Formula	Symmetry	Theory	Result	experiment
Ca2Pb	Pnma	HSE	theoretical Eg^dir 0.28 eV	band gap 0.46 eV (PbCl2 type)
AgCuS	Cmcm	HSE	theoretical Eg^dir 1.02 eV	AgCuS (room-temperature orthorhombic (beta), Cmc21): band gap 1.25 eV (powder, 300 K, diffuse reflectance)
cubic Ca2Sn	Fm-3m	HSE	theoretical Eg^dir 1.22 eV	Ca2Sn (Pnma): band gap 0.9 eV (298 K)
TlAsTeO6	P-31c	HSE	theoretical Eg^dir 3.47 eV	-
HgHfSe2	P-3m1	HSE	theoretical Eg^dir 0.95 eV	-
CsLuSe2	P63/mmc	HSE	theoretical Eg^dir 3.36 eV	-
BLiMo2O8	P2	r²SCAN	theoretical Eg^dir 2.71 eV	-
Zn2GaPN4	I-4	HSE	theoretical Eg^dir 4.46 eV	-
Cs2HfTe6	R32	HSE	theoretical Eg^dir 1.67 eV	-
CuRbSc2Se4	Cmcm	HSE	theoretical Eg^dir 1.70 eV	-
Cl3O3TlY2	P-3m1	HSE	theoretical Eg^dir 2.33 eV	-
β-NaFeO2-type MgN2Sn	-	r²SCANh	theoretical Eg^dir 2.26 eV; theoretical SOC-corrected band gap 2.26 eV; density 5.14 g cm⁻³; E_hull (compound itself excluded from the hull) -103 meV/atom	MgN2Sn (alloy, Fm-3m): band gap 2.3 eV
Ga3Os	P42/mnm	r²SCAN	theoretical Eg^dir 1.09 eV	-
Cd2Mn3O8	C2/m	GGA-PBEsol	theoretical Eg^dir 0.93 eV	-
CsLaO2	P63/mmc	GGA-PBE	theoretical Eg^dir 3.01 eV	-
Na2Mn(SO4)F2	P-1	r²SCAN	theoretical Eg^dir 3.39 eV	-
AgAsSe2	P21/c	HSE	theoretical Eg^dir 0.74 eV	AgAsSe2 (rocksalt (B1), Fm-3m): band gap 0.9 eV
PbCdOCl2	C2/m	HSE	theoretical Eg^dir 3.80 eV	-
BaGa2Se6Sn	P1	GGA-PBEsol	theoretical Eg^dir 1.32 eV	BaGa2Se6Sn (trigonal, R3): band gap 1.95 eV
Mg3NaO4Rb	Cm	HSE	theoretical Eg^dir 4.23 eV	-
Tl3ScF6	P-1	HSE	theoretical Eg^dir 4.73 eV	-
Ni3SSe2	Cmcm	r²SCAN	theoretical Eg^dir 0.54 eV	-
Be3ClFH4	P1	HSE	theoretical Eg^dir 6.88 eV; density 1.33 g cm⁻³; E_hull (compound itself excluded from the hull) 42 meV/atom	-
LaRh2O6	P-31m	r²SCAN	theoretical Eg^dir 0.29 eV	-